Calculations on wurtzite BAs (P6₃mc) with LDA yield a calculated smallest direct gap of 2.161 eV. In the lab, BAs (zinc blende, F-43m) shows a smallest direct gap of 4.12 eV (300 K, spectroscopic ellipsometry).
Calculations on W₂ReO₉ (P-3m1) with PBEsol yield a density of 7.072 g cm⁻³, a mean nearest-neighbor separation of 1.886 Å, a length of lattice vector a of 5.367 Å, a c-axis lattice parameter of 6.570 Å and an average nearest-neighbor distance at the 6-coordinate Re site of 1.880 Å.
Calculations on gray antimony (Sb) with PBE+D3 yield a volume of 31.4 Å^3/atom. Experimentally, it has a volume of 30.21 Å³/atom (299 K, diffraction).
Calculations on Cd₂SnGeO₆ (R3) with MACE-MPA-0 (machine-learned potential) yield a Hill shear modulus of 43.37 GPa, a modulus of elasticity (Hill average) of 117.4 GPa, a C11 of 252.6 GPa, a C12 of 123.2 GPa, a C13 of 75.48 GPa and a C33 of 179.3 GPa.
With HSEsol, we obtain for CdHgSe₂ (R3m) (-2% biaxial strain in the (0001) plane) a calculated smallest direct gap of 0.413 eV.
Calculations on an isolated sheet of VOCl with PBEsol yield a density of states N(E) averaged over approximately E_F ± 0.2 eV of 0.796 states/eV per atom, a spin polarisation near the Fermi level of 99.95 % and a largest local magnetic moment (spin contribution) of 1.848 μB.
Calculations on CuGaSe₂ (Pmn2₁) with LDA yield a volume of 21.2 Å^3/atom. Experiment gives CuGaSe2 (I-42d) a volume of 21.76 Å³/atom (293 K, diffraction).
With PBE, we obtain for TaZrCN (R3m) (on the lattice of TaNbCN) a density of states N(E) averaged over approximately E_F ± 0.2 eV of 0.276 states/eV per atom and an average v_F of 8.251 10⁵ m/s.
With PBEsol, we obtain for MgZn₄O₅ (C2/m) (remark: doubtful) a reciprocal of the direction-averaged inverse hole effective mass of 0.861 m_e.
Calculations on PbHgSeTe (P3m1) with PET-OMat-S (machine-learned potential) yield a volume of 38.3 Å^3/atom.
With LDA, we obtain for CaF₂ (Fm-3m) a reciprocal of the direction-averaged inverse hole effective mass of 1.799 m_e.
With MACE-MPA-0 (machine-learned potential), we obtain for ThHg₂ (P6₃/mmc) (-2.4% biaxial strain in the (10-10) plane) (remark: without LO-TO splitting) a highest phonon wavenumber at q = 0 (without LO–TO splitting) of 133 cm-1.
Calculations on Sc₃In₂N₅ (Immm) with PBE yield an electron effective mass of 0.30 m_e.
With PBE, we obtain for LiCaHgAl (F-43m) a volume of 20.6 Å^3/atom.
With GFN1-xTB (tight binding), we obtain for an isolated sheet of C (+4% uniaxial strain in its plane, at right angles to a shortest lattice vector) an elastic strain energy of 42.72 meV/atom and a uniaxial stress as force per unit width (positive for tension) of 12.83 N/m.
Calculations on Zn6WTeN8 (Pm) (-1.2% uniaxial strain along [001]) with PBEsol yield a maximum distance from N to its first-shell neighbors of 2.052 Å and an average Poisson strain of 0.367 %.
With LDA, we obtain for ReMoO₆ (Amm2) an enthalpy of formation of -2.10 eV atom⁻¹.
Calculations on Ca₂AgSn (Amm2) with revPBE yield an enthalpy of formation of -0.48 eV atom⁻¹.
Calculations on WNi (P4/mmm) (-1.2% biaxial strain in the (001) plane) with PBE (remark: without LO-TO splitting) yield a highest phonon wavenumber at q = 0 (without LO–TO splitting) of 246 cm-1.
With PBEsol, we obtain for SrLaGaO₄ (I4mm) (+1% biaxial strain in the (110) plane) a volume of 13.3 Å^3/atom.
Calculations on Fe₃NiB₄ (Cm) (+0.5% uniaxial strain along [100]) with PBE yield a volume of 8.0 Å^3/atom.
With PET-OMat-S (machine-learned potential), we obtain for TaNb₃C₂N₂ (I4/mmm) (-1% biaxial strain in the (001) plane) an elastic strain energy of 5.083 meV/atom and an average in-plane stress (tensile positive) of -7.456 GPa.
Calculations on ferroelectric orthorhombic HfO₂ (at 5 GPa) with r2SCAN yield a calculated smallest direct gap of 5.204 eV. In experiments on HfO2 (monoclinic, P21/c) at ambient pressure, the smallest direct gap is 5.61 eV (powder, 300 K, diffuse reflectance).
With PBEsol, we obtain for Cu₂SnBi (P-6m2) (remark: doubtful) an average v_F of 8.494 10⁵ m/s.